When SrCd3O4 (Pm-3m) is calculated with DFT (PBE), the density is 6.986 g/cm³, the mean distance to the nearest neighbour is 2.440 Å, the lattice constant a is 4.880 Å and the mean distance from the Cd site to its 6 nearest neighbours is 2.440 Å.

We ran rev-vdW-DF2 on CdSnO2 (P4mm) and found that its density is 6.274 g/cm³, its mean distance to the nearest neighbour is 2.224 Å, its lattice constant a is 3.973 Å, its lattice constant c is 4.411 Å and its mean distance from the Cd site to its 4 nearest neighbours is 2.235 Å.

When ScLaTiAlO6 (R3) is calculated with DFT-LDA, the density is 5.346 g/cm³, the mean distance to the nearest neighbour is 1.972 Å, the lattice constant a is 5.249 Å, the lattice constant c is 13.85 Å and the mean distance from the Ti site to its 6 nearest neighbours is 2.051 Å.

When TeCrO6 (Amm2) is calculated with rev-vdW-DF2, the density is 4.268 g/cm³, the mean distance to the nearest neighbour is 1.768 Å, the lattice constant a is 7.138 Å, the lattice constant b is 5.481 Å, the lattice constant c is 5.482 Å and the mean distance from the Te site to its 6 nearest neighbours is 1.933 Å.

When TlI (P6_3/mmc) is calculated with r²SCAN+rVV10, the density is 5.223 g/cm³, the mean distance to the nearest neighbour is 3.422 Å, the lattice constant a is 5.926 Å, the lattice constant c is 6.925 Å and the shortest distance from Tl to another atom is 3.422 Å. When TlI (Cmcm) is measured, the density is 7.056 g/cm³.

When CdS (P-6m2) is calculated with PBE+D3(BJ), the density is 5.818 g/cm³, the mean distance to the nearest neighbour is 2.750 Å, the lattice constant a is 3.733 Å, the lattice constant c is 3.417 Å and the shortest distance from Cd to another atom is 2.750 Å. In the lab, CdS (phase not stated) shows a density of 4.82 g/cm³ (single crystal, hexagonal, class 6mm).

We ran rev-vdW-DF2 on Cr2OTeBr2 (Pmm2) and found that its density is 4.715 g/cm³, its mean distance to the nearest neighbour is 2.318 Å, its lattice constant a is 3.256 Å, its lattice constant b is 5.600 Å, its lattice constant c is 7.870 Å and its mean distance from the Te site to its 4 nearest neighbours is 2.766 Å.

We ran DFT (PBEsol) on Co2RhNi (Cmmm) and found that its density is 10.23 g/cm³, its mean distance to the nearest neighbour is 2.516 Å, its lattice constant a is 5.031 Å, its lattice constant b is 7.117 Å, its lattice constant c is 2.533 Å and its mean distance from the Rh site to its 12 nearest neighbours is 2.522 Å.

We ran DFT (PBEsol) on Hf3Co3Ge2Si (P-6) and found that its density is 11.32 g/cm³, its mean distance to the nearest neighbour is 2.488 Å, its lattice constant a is 6.260 Å, its lattice constant c is 3.829 Å and its mean distance from the Hf site to its 15 nearest neighbours is 2.930 Å.

We ran DFT (PBEsol) on HfZn3 (P6_3/mmc) and found that its density is 10.12 g/cm³, its mean distance to the nearest neighbour is 2.689 Å, its lattice constant a is 5.750 Å, its lattice constant c is 4.294 Å and its mean distance from the Hf site to its 12 nearest neighbours is 2.821 Å.

We ran r2SCAN meta-GGA on CsScNb2O7 (P4/mmm) and found that its density is 4.779 g/cm³, its mean distance to the nearest neighbour is 2.085 Å, its lattice constant a is 3.843 Å, its lattice constant c is 11.19 Å and its mean distance from the Sc site to its 12 nearest neighbours is 2.591 Å.

We ran DFT (PBE) on half-Heusler LaPtBi (F-43m) and found that its density is 10.64 g/cm³, its mean distance to the nearest neighbour is 3.019 Å, its lattice constant a is 6.972 Å and its mean distance from the La site to its 4 nearest neighbours is 3.019 Å. Experiment gives it a = 6.83 Å.